Simulation summary

Y3Sc4InN8 in Pm, neutral vacancy on the Y sublattice (V_Y) (site 3 of 3), pure-element reservoirs, 32-atom supercell by r²SCAN (remark: doubtful: it includes the strain energy of another functional's geometry) => formation enthalpy 9.57 eV
ordered In0.5Ga0.5Se0.5Te0.5 in R3m, nanosheet, 1-layer slab by PBE+D3(BJ) (remark: doubtful) => electron affinity (EA) 3.71 eV
Sb2Se25 in C2, mid pair by PBE+D3(BJ) => theoretical energy separation between the highest filled and lowest empty states 0.000 eV
ordered Sn0.5Si0.5O2 in Cmmm, (010) surface plane, 6.4 Å slab by GGA-PBE (remark: doubtful: it includes the strain energy of another functional's geometry) => surface energy σ 0.86 J/m²
monoclinic Ga2Se3, (010) surface plane, 5.8 Å slab by PBE+D3(BJ) => VBM depth below vacuum 5.36 eV
CaCu5-type YCo5 by GGA-PBEsol => DOS within ~0.4 eV of EF 1.452 states/eV per atom, degree of spin polarisation around EF -65.99 %, largest local spin magnetic moment μ_spin 1.459 μB [lab value: ordered moment = 1.77 μB (for Co, polarized neutron diffraction)]
SrFeCO2 in P4/mmm, N substituting for C, 16.7% N by GGA-PBEsol => cell length a 3.967 Å, lattice parameter c 3.596 Å, average nearest-neighbor distance at the 2-coordinate dopant site 1.786 Å, change in average atomic volume -0.618 %
ordered HgTe0.5Se0.5 in P-4m2 by RPBE => volume per atom 35.2 A^3/atom
ZrSnTe in P4/nmm, neutral Sn-on-Zr antisite, 24-atom cell by GGA-PBE => mean outward relaxation of the nearest neighbours around the defect 0.077 Å, maximum change in position of a host atom 0.138 Å
FeNi2 in I4/mmm, Mn-for-Fe substitution (Mn_Fe), 1/9 substitution by MACE-MPA-0 (machine-learned potential) => substitutional energy -0.03 eV
ThHg2, thin (11-20)-oriented layer, about 7 Å thick, with indium in place of the outermost mercury by GGA-PBEsol => DOS within ~0.2 eV of EF 1.058 states/eV per atom
ordered TiSi0.5Ge0.5O4 in Immm by SevenNet-l3i5 (machine-learned potential) => E_f -2.54 eV/atom
defect chalcopyrite MnGa2S4, Zn-for-Ga substitution (Zn_Ga) (site 2 of 2), 25% Zn doping by GGA-PBE => cell length a 5.383 Å, lattice parameter c 10.64 Å, average nearest-neighbor distance at the 4-coordinate dopant site 2.350 Å, change in average atomic volume -2.093 %
MgO in Fm-3m, (110) surface plane, 18.0 Å slab by HSEsol => electron affinity (EA) 2.31 eV [lab value: MgO (rocksalt, Fm-3m): electron affinity = 0.85 eV (300 K)]
CuAu-ordered InAlAs2 in P-4m2, neutral As interstitial, 32-atom cell, from the pure elements by GGA-PBE => formation enthalpy 2.67 eV
ordered In0.5Ga0.5S in R3m by PET-OMat-S+D3(BJ) (machine-learned potential) => volume per atom 23.7 A^3/atom
orthorhombic LiGaS2, (010) surface plane, 7.9 Å slab by GGA-PBEsol => theoretical minimum direct band gap 2.900 eV [lab value: bulk LiGaS2 (Pna21): band gap = 4.15 eV]
ordered Ge0.25Si0.75 in Pmc21, (010) surface plane, H-terminated 13.4 Å slab by GGA-PBEsol => VBM depth below vacuum 4.36 eV
ordered Hg0.5Zn0.5Te in P3m1, neutral vacancy on the Hg sublattice (V_Hg), pure-element reservoirs, 36-atom supercell by PBE+D4 (remark: doubtful: it includes the strain energy of another functional's geometry) => formation enthalpy 0.86 eV
WSSe in R3m, nanosheet, 1-layer slab by PBE+D3(BJ) (remark: doubtful) => VBM depth below vacuum 5.02 eV
ordered ScSbSeS0.5Te1.5, nanosheet by PET-OMat-S (machine-learned potential) => ΔE_mix vs. isostructural 2D Sc2Sb2Se3Te3 and 2D Sc2Sb2S3Te3 -4.014 meV/atom
α-GeSe by HSE => theoretical minimum direct band gap 1.429 eV [lab value: smallest direct gap = 1.15 eV (single crystal, room-temperature absorption)]
ScAlN2 in P4/mmm by GGA-PBE => Hill-averaged shear modulus GH 167.3 GPa, isotropic Young's modulus in the Voigt–Reuss–Hill (VRH) scheme 397.4 GPa, Poisson's ratio νH in the Hill approximation 0.188, aggregate compressional wave velocity VP 10.33 km s⁻¹, speed of sound (shear waves, polycrystal) 6.405 km s⁻¹, Debye temperature (elastic) 970.3 K
ordered Mo0.75W0.25Se3 in P4 by PBE+D3(BJ) => ρ 5.387 g/cm3, mean distance to the closest neighbouring atom 2.351 Å, cell length a 6.186 Å, lattice parameter c 11.43 Å, average distance d_avg from W to the 5 nearest atoms 2.415 Å, average distance d_avg from Mo to the 5 nearest atoms 2.418 Å
rock-salt ScAs in Fm-3m by r²SCAN => volume per atom 20.5 A^3/atom [lab value: volume = 20.39 Å³/atom (diffraction)]
In3AsSb2 in Imm2, (010) surface plane, 20.3 Å slab by PET-MAD-S 1.6 (machine-learned potential) => surface energy σ 0.45 J/m²
MgSn2GeO4 in Pm by rVV10 => directionally averaged hole effective mass (harmonic mean) 1.161 m_0
Ti2TaMo3 in Cmmm by GGA-PBEsol (remark: without LO-TO splitting) => highest-frequency Γ mode without LO–TO splitting 245 cm-1
Al8C4SO3 in R3m by GGA-PBEsol => maximum zone-centre vibrational frequency of the computational cell 795.1 cm-1, mixing energy relative to Al2CO and Al2CS in the R3m structure 54.41 meV/atom
Ru3Ga in P63/mmc, (0001) surface plane, 6.5 Å slab by GGA-PBEsol => DOS within ~0.2 eV of EF 1.267 states/eV per atom
ordered Mg0.5Cd0.5Cl2 in C2/m, nanosheet, 1-layer slab by LDA => electron affinity (EA) 4.14 eV
NiCO3 in R-3c by r²SCAN => largest local spin magnetic moment μ_spin 1.674 μB [lab value: ordered moment = 1.9 μB (for Ni, at 4.5 K, by neutron diffraction, on a powder)]